Compound  Symmetry  Functional  Compression modulus [GPa]  measured
LiFe6Ge5  R-3m  DFT-r2SCAN  115  -
CH4O2N2  P2_12_12_1  r2SCAN+D4  30  -
Ta2MoOs  Fm-3m  DFT-r2SCAN  280  -
ordered GeTe0.5Se0.5  Pm  r2SCAN+rVV10  38  GeTe0.5Se0.5 (alloy, R3m): bulk modulus 43 GPa (synchrotron powder XRD in a diamond anvil cell)
Ti4TaRe  C2/m  DFT-r2SCAN  160  -
Ra2GeS4  Pnma  r2SCAN+rVV10  38  -
anti-Ruddlesden-Popper Sr4P2O  I4/mmm  DFT-r2SCAN  54  -
Mn5Ga3Ge2  Cmcm  DFT-r2SCAN  62  -
Mg3FeO4  Pm-3m  r2SCAN+U  170  Mg0.75Fe0.25O (alloy, Fm-3m): bulk modulus 160 GPa (300 K, spin-crossover EOS refit)
K2HgSiTe4  I-42m  r2SCAN+rVV10  22  -
anti-Ruddlesden-Popper Ca4Sb2O  I4/mmm  DFT-r2SCAN  54  -
μ-Nb6Fe7  R-3m  DFT-r2SCAN  175  -
ZnAlSbTe  Pmn2_1  DFT-r2SCAN  52  -
SrIn2I8  C2/m  r2SCAN+rVV10  8  -
Rb2Te5  C2/m  r2SCAN+rVV10  18  -
GdNiSi2  Cmcm  DFT-r2SCAN  128  -